{"formula": "rhombohedral GeSb2S4", "sg": "R-3m", "case": "(0001)-plane biaxial strain: +0.5%", "xc": "rVV10", "volume [Å³ per atom]": 23.5}
{"formula": "tetragonal GeSnSeTe", "sg": "P4/mmm", "xc": "PBE", "volume [Å³ per atom]": 27.6}
{"formula": "orthorhombic TiO2", "sg": "Pnma", "xc": "PBEsol", "volume [Å³ per atom]": 16.5, "experiment": "TiO2 (P42/mnm): volume = 10.39 Å³/atom (300 K, diffraction)"}
{"formula": "GeSi3O8", "sg": "Immm", "case": "-4.5% uniaxial strain along [010]", "xc": "PET-OMat-S (machine-learned potential)", "volume [Å³ per atom]": 8.2}
{"formula": "orthorhombic RhRu11", "sg": "Amm2", "xc": "r2SCAN+D3(BJ)", "volume [Å³ per atom]": 13.4}
{"formula": "rhombohedral Al2In2P3As", "sg": "R3m", "case": "(0001)-plane biaxial strain: -1.2%", "xc": "GFN1-xTB (tight binding)", "volume [Å³ per atom]": 23.4}
{"formula": "CuCo7", "sg": "P4/mmm", "case": "-0.5% biaxial strain in the (001) plane", "xc": "MEAM (force field)", "volume [Å³ per atom]": 11.1}
{"formula": "K4ZnP2", "sg": "R-3m", "xc": "PBEsol", "volume [Å³ per atom]": 33.2, "experiment": "volume = 34.53 Å³/atom (diffraction)"}
{"formula": "rhombohedral GaInPSb", "sg": "R3m", "case": "(0001)-plane biaxial strain: -0.5%", "xc": "PET-OMAD-S (machine-learned potential)", "volume [Å³ per atom]": 26.7}
{"formula": "rhombohedral Ge3Si11", "sg": "R3m", "case": "under uniaxial strain of -0.5% in the [0001] direction", "xc": "SevenNet-l3i5 (machine-learned potential)", "volume [Å³ per atom]": 21.0}
{"formula": "monoclinic Cd6TeS3Se2", "sg": "Cm", "xc": "r2SCAN", "volume [Å³ per atom]": 28.0}
{"formula": "orthorhombic HfP2S6", "sg": "Fdd2", "case": "(001)-plane biaxial strain: +1%", "xc": "PBEsol", "volume [Å³ per atom]": 27.5}